{"compound": "SiP₂O₇", "space_group": "P6₃/m, hexagonal", "method": "DFT (LDA)", "volume [Å³/atom]": 11, "lab value": "SiP2O7 (P21/c): volume 11.01 Å³/atom (diffraction)"}
{"compound": "Heusler InCo₂Fe", "method": "RPBE", "mean Fermi velocity [10⁵ m/s]": 5.671, "largest spin moment on one atom [μB]": 2.805}